C9H5F3MoO3 (space group P1), at 4 GPa
functional: HSE06+D3(BJ)
remark: doubtful
hole mass (harmonic mean over directions): 5.888 m_e

lanthanum titanium trioxide (space group Imma)
functional: MACE-MPA-0 (machine-learned potential)
volume: 12.5 Å³ per atom
observed: LaTiO3 (Pm-3m): volume = 12.05 Å³/atom (diffraction)

SrLaVO4 (space group I4mm)
functional: PBEsol+DMFT
largest lasting moment of a d shell in the paramagnet: 1.872 μB
largest instantaneous moment of a d shell: 2.128 μB

Rb5RhSO2 (space group P4/mmm)
functional: PBEsol
formation energy: -0.93 eV per atom

MgMoF6 (space group P6_3/mmc)
functional: TM
net magnetic moment: 0.24 μB per atom

MnRhNi6 (space group Fmmm)
functional: PBEsol
density: 9.537 g/cm³
mean distance to the nearest neighbour: 2.455 Å
lattice constant a: 4.996 Å
lattice constant b: 7.081 Å
lattice constant c: 10.04 Å
mean distance from the Mn site to its 12 nearest neighbours: 2.520 Å

ε-tricobalt nitride, (10-10) in-plane biaxial strain of -0.8%
functional: HSEsol
net magnetic moment: 1.00 μB per atom

CaCu2Se2 (space group P-3m1)
functional: r²SCAN+D3(BJ)
remark: doubtful: it includes the strain energy of another functional's geometry
formation energy: -0.98 eV per atom

PtCuGaZn (space group F-43m), using the PtCuGaAl cell parameters
functional: HSE06
computed band gap: 0.00 eV

ScPt5Sb (space group P4/mmm)
functional: HISS+SOC
volume: 16.9 Å³ per atom

Nb2SnVS8 (space group Pmm2)
functional: LDA
remark: doubtful
net magnetic moment: 0.09 μB per atom

ordered NaLiSe0.5Te0.5 (space group P4mm)
functional: r2SCAN
mean electron effective mass: 0.29 electron masses

trilithium tantalate (space group Pmn2_1)
functional: HSE06+BSE
binding energy of the lowest direct exciton: 1.713 eV
energy of the lowest bright exciton: 5.655 eV
refractive index at 589 nm with excitons: 1.836

C10H6Tl2F4N4 (space group C2/m)
functional: rVV10
remark: doubtful
hole mass (harmonic mean over directions): 2.449 m_e

rock-salt zinc monoselenide
functional: rMS-RPBEl
density of states within about 0.2 eV of the Fermi level: 0.316 states/eV per atom
mean Fermi velocity: 4.658 10⁵ m/s

ZrSnTe4 (space group Imm2)
functional: HSE12s
computed band gap: 0.00 eV

Ba2Cd4Si3GeO14 (space group Pm), on the lattice of Ba2Zn4Si3GeO14
functional: HSE06
computed smallest direct gap: 4.136 eV

Ta4Au (space group Fmmm)
functional: MACE-MPA-0 (machine-learned potential)
lowest optical phonon at the zone centre (negative if imaginary): 41.39 cm⁻¹

SeO2 (space group Pmc21), -1.5% biaxial strain in the (100) plane
functional: rev-vdW-DF2
remark: doubtful: it relaxed to a cell whose proportions differ from the given one's by over 8%
computed smallest direct gap: 3.565 eV

Be4ZnS5 (space group I-4m2)
functional: r2SCAN
formation energy: -1.16 eV per atom

Ga4Al2As3Bi3 (space group P3m1), using the Ga4Al2As3Sb3 cell parameters
functional: r2SCAN
mean distance to the nearest neighbour: 2.508 Å
mean distance from the Bi site to its 4 nearest neighbours: 2.644 Å

LaCuAuSn2 (space group I-4m2)
functional: r2SCAN
density of states within about 0.2 eV of the Fermi level: 0.285 states/eV per atom

Sr5Ge3O8 (space group I4mm)
functional: PBEsol
formation energy: -2.13 eV per atom

YScS (space group P4/nmm)
functional: SG4
formation energy: -1.19 eV per atom

Y2IrPd3 (space group R-3m), 8 GPa
functional: PBEsol
density of states within about 0.2 eV of the Fermi level: 0.732 states/eV per atom

MnFe4Pd2Ni (space group P4/mmm), +1.2% uniaxial deformation along [100]
functional: PET-OMat-S (machine-learned potential)
energy relative to the unstrained cell: 1.546 meV/atom
uniaxial stress, positive in tension: 3.233 GPa

Fe3CoPdMn (space group P3m1)
functional: MACE-MPA-0 (machine-learned potential)
volume: 12.6 Å³ per atom

SrCuAs (space group I4_1md)
functional: PBEsol
volume: 21.8 Å³ per atom

ordered TiCoSi0.5Ge0.5 (space group Pm), Pm chemical order, 42% hetero-pairs
functional: HSE06
remark: doubtful: it includes the strain energy of another functional's geometry
energy relative to the Pmc21 order with 25% unlike pairs: -0.249 meV/atom

RbAgC2N2 (space group R-3m)
functional: HSE06
onset of strong absorption (10 per μm): 5.082 eV
reflectance at 589 nm: 4.736 %
refractive index at 589 nm: 1.556
extinction coefficient at 589 nm: 0.000
refractive index at 193 nm: 1.917
extinction coefficient at 193 nm: 0.199

In2Bi (space group Fm-3m)
functional: SCAN
formation energy: 0.06 eV per atom

Y2SiWO8 (space group I-4)
functional: PBEsol
mean electron effective mass: 2.05 electron masses